First-principles data

revTPSS gives rhombohedral La₃YO₆ (R3̄) a computed energy band gap of 3.9 eV. PBE gives orthorhombic HfSnO₄ (Cmmm) a lattice parameter along the a axis of 6.839 Å, a cell parameter along the b axis of 6.893 Å, a c of 3.223 Å, a crystallographic density Dx of 7.895 g/cm^3, a mean nearest-neighbor separation of 2.091 Å and a shortest interatomic distance of 2.087 Å. PBEsol predicts that the monoclinic GaAlS₃(100) surface (C2/m) (film 15.1 angstroms in thickness) has a computed energy band gap of 1.0 eV. optB86b-vdW gives a neutral cadmium-site vacancy (VCd) (site 1 of 2) in rhombohedral Cd₃MgSe₄ (R3̄m) (32-atom supercell) a N(E) within ~0.4 eV of EF of 0.482 states/eV per atom. PET-MAD-S 1.6 (machine-learned potential) predicts that CuPt-ordered InGaP₂ has a mean atomic volume of 23 Å³ per atom. PBEsol gives a neutral interstitial fluorine atom (Fᵢ) in CuAu-ordered AgInSe₂ (P4̄m2) (32 atoms per supercell, pure elements as reference) a ΔEf of -1.2 eV. PBE predicts that a (101̄0) slab of moncheite (PtTe₂) (film 3.5 angstroms in thickness) has an electron affinity χ of 4.4 eV. PBE gives the tetragonal Zr₅CN₄(110) surface (I4/mmm) (film 9.2 angstroms in thickness) a N(E) within ~0.2 eV of EF of 0.331 states/eV per atom. HSE06 predicts that the trigonal GeS₂(0001) surface (P3₂21) (film 9.2 angstroms in thickness) has a VBM depth below vacuum of 7.2 eV. PET-OMAD-S (machine-learned potential) gives triclinic InGa₃Al₂P₆ (P1) a G_VRH of 39.74 GPa, a Young's modulus (Voigt–Reuss–Hill average) of 101.8 GPa, a largest normal-mode wavenumber at the simulation cell's Brillouin-zone center of 427.9 cm⁻¹ and a ΔE_mix vs. Imm2 Ga₂AlP₃ and Imm2 In₂AlP₃ of 6.374 meV/atom. r2SCAN gives tetragonal AlInN₂ (P4̄m2) a Debye temperature from elastic constants of 557.1 K. PET-OMAD-S (machine-learned potential) gives a neutral Ge vacancy (site 2 of 5) in Ge5Si11 (Pm) (32-atom cell, Ge-rich) a ΔEf of 2.7 eV. PBEsol predicts that monoclinic TaNb₃As₂P₂ (Cm) has a N(E) within ~0.4 eV of EF of 0.253 states/eV per atom. r2SCAN gives the alpha-CuInSe₂(110) surface (film 6.2 angstroms in thickness) (remark: doubtful: it includes the strain energy of another functional's geometry) a surface energy σ of 0.4 J/m^2. PBE predicts that a neutral nitrogen-site vacancy (VN) in rocksalt ScN (Sc-rich limit, 32-atom supercell) has a ΔEf of -0.5 eV. PBE gives a neutral H interstitial in Ga3Li (R-3m) (under -1.6% of biaxial strain in the (111) plane, 36-atom cell) a largest displacement of a host atom of 0.201 Å. PBE predicts that the orthorhombic HgMg₂SeTe₂(100) surface (Imm2) (film 4.5 angstroms in thickness) (remark: doubtful: it includes the strain energy of another functional's geometry) has a surface energy σ of 0.2 J/m^2. RPBE predicts that Li substituting for Sn (site 1 of 4) in Sn4GeSeTe4 (Cm) (25% Li) has a computed HOMO-LUMO gap of 0.000 eV. PBE gives trigonal InAlPSb (P3m1) (remark: doubtful) a N(E) within ~0.2 eV of EF of 0.079 states/eV per atom. HSE06 gives trigonal TiSnS₃Se (P3m1) a computed widest DOS gap near the Fermi level EF of 0.591 eV and a computed HOMO-LUMO gap of 0.591 eV. vdW-DF-C09 predicts that orthorhombic WCrGe₂Si₂ (Amm2) (remark: doubtful: it includes the strain energy of another functional's geometry) has an E_form of -0.1 eV atom⁻¹. HSE06 predicts that Li2CdGeSe4 (I-42m) has a computed widest DOS gap near the Fermi level EF of 2.475 eV and a computed HOMO-LUMO gap of 2.475 eV. Experimentally, Li2CdGeSe4 (Pna21) has a band gap of 2.5 eV (powder, diffuse reflectance). MACE-MPA-0 (machine-learned potential) gives monoclinic Ga₃As₂PO₁₂ (C2) a polycrystalline transverse sound velocity of 2.548 km/s and a Debye temperature from elastic constants of 341.4 K. HSE06@PBE gives the (111) surface of Cs2SnI6 (Fm-3m) (13.9 Å film) an electron affinity χ of 5.2 eV. PBEsol gives the monoclinic Hf₄AgCu(100) surface (C2/m) (film 11.3 angstroms in thickness) a mean nearest-neighbor separation of 2.821 Å, a z_max − z_min of the slab's atomic positions of 9.206 Å and a shortest interatomic distance of 2.756 Å. PBE gives the cubic CoSe₂(001) surface (film 5.8 angstroms in thickness) an electron affinity χ of 4.6 eV. PBEsol predicts that cubic PdSe₂ (Pa3̄) has a N(E) within ~0.4 eV of EF of 0.562 states/eV per atom. PBEsol predicts that orthorhombic SiCO₄ (C222₁) (remark: without LO-TO splitting) has a maximum zone-center phonon frequency (no LO-TO splitting) of 1201 cm⁻¹. PBEsol predicts that a bismuth dopant on a lead site (BiPb) in B1 PbTe (1/16 substitution) (remark: doubtful: it includes the strain energy of another functional's geometry) has an energy of substitution of 0.6 eV. r2SCAN gives the hexagonal diamond Sn(0001) surface (H-terminated 18.9 Å slab) (remark: doubtful) a N(E) within ~0.2 eV of EF of 0.016 states/eV per atom. PBEsol gives the β-NaFeO2-type LiGaS₂(010) surface (film 11.8 angstroms in thickness) a mean nearest-neighbor separation of 2.287 Å, a z_max − z_min of the slab's atomic positions of 10.42 Å and a shortest interatomic distance of 2.151 Å. LDA predicts that the rhombohedral SbAs(112̄0) surface (R3m) (film 14.2 angstroms in thickness) has an electron affinity χ of 4.6 eV.